{"compound": "AsScSnTa", "space_group": "Pmmn", "method": "GGA-PBEsol", "average volume per atom [A^3/atom]": 20.4}
{"compound": "ordered Si0.5Ge0.5", "space_group": "P-6m2", "method": "Tersoff (force field)", "average volume per atom [A^3/atom]": 21.3}
{"compound": "InGa2AlO6", "space_group": "Cm", "system": "+1% uniaxial strain along [010]", "method": "GGA-PBEsol", "average volume per atom [A^3/atom]": 11.1}
{"compound": "Ge2LiO6Os", "space_group": "Fm-3m", "method": "GGA-PBEsol", "average volume per atom [A^3/atom]": 10.9}
{"compound": "La2CH2", "space_group": "I-4m2", "method": "vdW-DF-cx", "average volume per atom [A^3/atom]": 25.3}
{"compound": "ordered AlP0.5As0.5", "space_group": "P-4m2", "method": "RPBE", "average volume per atom [A^3/atom]": 22.7}
{"compound": "4H-BaO3Ru", "experimental value": "BaO3Ru (R-3m): volume = 13.78 Å³/atom (diffraction)", "method": "GGA-PBEsol", "average volume per atom [A^3/atom]": 13.3}
{"compound": "ordered PbGe0.5Si0.5", "space_group": "C222", "method": "r²SCAN", "average volume per atom [A^3/atom]": 24.9}
{"compound": "Hf2WTi2C5", "space_group": "R3m", "system": "+1.5% uniaxial strain along [1-100]", "method": "GGA-PBE", "average volume per atom [A^3/atom]": 11.2}
{"compound": "HfMgSc2", "space_group": "Pmm2", "system": "pressurized to 8 GPa", "method": "PET-OMAD-S (machine-learned potential)", "average volume per atom [A^3/atom]": 19.9}
{"compound": "ZnF2", "space_group": "Fm-3m", "experimental value": "ZnF2 (P42/mnm): volume = 11.56 Å³/atom (diffraction)", "method": "SevenNet-0 (machine-learned potential)", "average volume per atom [A^3/atom]": 10.8}
{"compound": "CdMg2S4Zn", "space_group": "I-42m", "method": "DFT-LDA", "average volume per atom [A^3/atom]": 21.9}